CdI4Nb in #12 was studied in vdW-DF2, where its calculated E_g equals 0.00 eV. Sc4Ga3N7 in Immm was studied in EV93, where its calculated E_g equals 1.36 eV. Br6CsHgY in #149 (at 1 gigapascals) was studied in GW (G₀W₀@r²SCAN), where its calculated E_g equals 4.08 eV. BaYAgSe3 in Cmcm was studied in HISS+SOC, where its calculated E_g equals 2.32 eV. Within B3PW91, cubic barium zirconium oxide in #221 (uniaxial strain ∥ [001]: -2%) is found to have a calculated E_g of 4.83 eV. Experiment gives unstrained BaZrO3 (Pm-3m) a band gap of 4.97 eV (powder, 295 K, diffuse reflectance). alpha-PbO2-type SnO2 in Pbcn was studied in rev-vdW-DF2+U, where its calculated E_g equals 1.37 eV. Experiment gives SnO2 (Pbcn) a band gap of 3.74 eV (film, optical transmission). Within r²SCAN, Cd3S3TeZn in #6 (ε_biax = -1% in the (010) plane) is found to have a calculated E_g of 1.35 eV. Br6CsLiRbRh in #156 was studied in DD-r²SCANH+SOC, where its calculated E_g equals 4.45 eV. Within M05-2X, ScVO4 in C2/m is found to have a calculated E_g of 7.23 eV. In experiments on ScVO4 (I41/amd), the optical gap is 3.49 eV (77 K, lowest band of the luminescence excitation spectrum). Within HISS, MgAg3 in Pmmm is found to have a calculated E_g of 0.00 eV. MgZn2Se2Te in P3m1 was studied in LC-ωPBE, where its calculated E_g equals 6.06 eV. Within rMS-RPBEl, RhAuSn2 in P-3m1 (on the lattice of NiAuSn2) is found to have a calculated E_g of 0.00 eV. BrCl2In in #1 was studied in HSE06+D3, where its calculated E_g equals 4.40 eV. Within HSE03, Pd2Si4TiZr in #99 is found to have a calculated E_g of 0.00 eV. Within WC, PtAg5 in P-62m is found to have a calculated E_g of 0.00 eV. Within HSE, CsPtO6I in P312 is found to have a calculated E_g of 3.78 eV. Within optPBE-vdW, BrPZn2 in #122 is found to have a calculated E_g of 1.66 eV. InZnZr2 in #65 was studied in HSEsol+SOC, where its calculated E_g equals 0.00 eV. Cu2Sn2Sr in #12 (uniaxial strain ∥ [001]: -1%) was studied in HSE, where its calculated E_g equals 0.00 eV. Within HSE12, MgTaZn2 in #225 is found to have a calculated E_g of 0.00 eV. Within GGA-PBEsol, In4Sr in #139 is found to have a calculated E_g of 0.00 eV. Within HSEsol, PdPt2Y in #65 is found to have a calculated E_g of 0.00 eV. InPtTa in #216 was studied in HSE, where its calculated E_g equals 1.47 eV. Within r²SCAN, ReTa in #221 (in the TaMn lattice) is found to have a calculated E_g of 0.00 eV.